Computed values

Mo3S2Te4 (P3m1) was studied in HSE06 hybrid DFT (remark: doubtful: it includes the strain energy of another functional's geometry), where its formation energy from the elements equals -0.3 eV atom⁻¹. Within SevenNet-0 (machine-learned potential), Zr5Ta (P-62m) is found to have a formation energy from the elements of 0.1 eV atom⁻¹. Within DFT-LDA, carbon dioxide (Pbcn) (remark: doubtful: it includes the strain energy of another functional's geometry) is found to have a formation energy from the elements of -1.4 eV atom⁻¹. AuSn2Sb3 (Cm) (Cm order) was studied in optB88-vdW (remark: doubtful: it includes the strain energy of another functional's geometry), where its formation energy from the elements equals 0.1 eV atom⁻¹. C12Cl8N4O2 (C2/m) was studied in r2SCAN+D4, where its formation energy from the elements equals 0.0 eV atom⁻¹. C4H12Br4FeN (F-43m) was studied in SevenNet-l3i5+D3(BJ) (machine-learned potential), where its formation energy from the elements equals -0.4 eV atom⁻¹. Within DFT-LDA, Pb2GaNbO6 (Fm-3m) (remark: doubtful: it includes the strain energy of another functional's geometry) is found to have a formation energy from the elements of -2.2 eV atom⁻¹. Within revTPSS, MoPt12 (Im-3) is found to have a formation energy from the elements of 0.0 eV atom⁻¹. Ge6H18F2N2Pd (C2/m) was studied in rVV10, where its formation energy from the elements equals -0.1 eV atom⁻¹. Within r2SCAN meta-GGA, CdGeP2 (Cm) (remark: doubtful: it includes the strain energy of another functional's geometry) is found to have a formation energy from the elements of 0.0 eV atom⁻¹. Experimentally, CdGeP2 (I-42d) has a formation enthalpy of -97.2 kJ/mol. CaZnTi4O8 (Amm2) was studied in MACE-MPA-0 (machine-learned potential), where its formation energy from the elements equals -2.8 eV atom⁻¹. Ag8Li (P-3m1) was studied in SevenNet-l3i5 (machine-learned potential), where its formation energy from the elements equals 0.0 eV atom⁻¹. Within AM05, V2Cr2C3 (C2/m) (remark: doubtful: it includes the strain energy of another functional's geometry) is found to have a formation energy from the elements of -0.4 eV atom⁻¹. K2CaPbBr6 (Fm-3m) was studied in PBEsol+D3(BJ) (remark: doubtful: it includes the strain energy of another functional's geometry), where its formation energy from the elements equals -1.9 eV atom⁻¹. Cu3BiSe4 (I-42m) was studied in r2SCAN+D3(BJ), where its formation energy from the elements equals -0.2 eV atom⁻¹. TaSnSi4CGe5 (R3) was studied in MACE-MPA-0 (machine-learned potential), where its formation energy from the elements equals 0.4 eV atom⁻¹. Cs2BiF6 (Fm-3m) was studied in SevenNet-0 (machine-learned potential), where its formation energy from the elements equals -2.5 eV atom⁻¹. Within SevenNet-l3i5 (machine-learned potential), Ag4InBi (F-43m) is found to have a formation energy from the elements of 0.0 eV atom⁻¹. IrPt (Pm-3m) was studied in HSE06 hybrid DFT (remark: doubtful: it includes the strain energy of another functional's geometry), where its formation energy from the elements equals 0.4 eV atom⁻¹. Co6AgCu (C2/m) was studied in r2SCAN meta-GGA (remark: doubtful: it includes the strain energy of another functional's geometry), where its formation energy from the elements equals 0.2 eV atom⁻¹. Within r2SCAN meta-GGA, rhodium germanide (P63mc) (remark: doubtful) is found to have a formation energy from the elements of 0.0 eV atom⁻¹. In the lab, RhGe (Pnma) shows a formation enthalpy of -110 kJ/mol (by direct synthesis calorimetry). Cr3Ge (Fm-3m) was studied in r2SCAN meta-GGA, where its formation energy from the elements equals 0.0 eV atom⁻¹. Hf2BiSb3 (Fmm2) was studied in DFT (PBEsol), where its formation energy from the elements equals -0.4 eV atom⁻¹. anatase-type zirconium dioxide (I41/amd) was studied in SCAN+rVV10 (remark: doubtful: it includes the strain energy of another functional's geometry), where its formation energy from the elements equals -3.8 eV atom⁻¹. When ZrO2 (monoclinic, P21/c) is measured, the formation enthalpy is -1100 kJ/mol (298 K).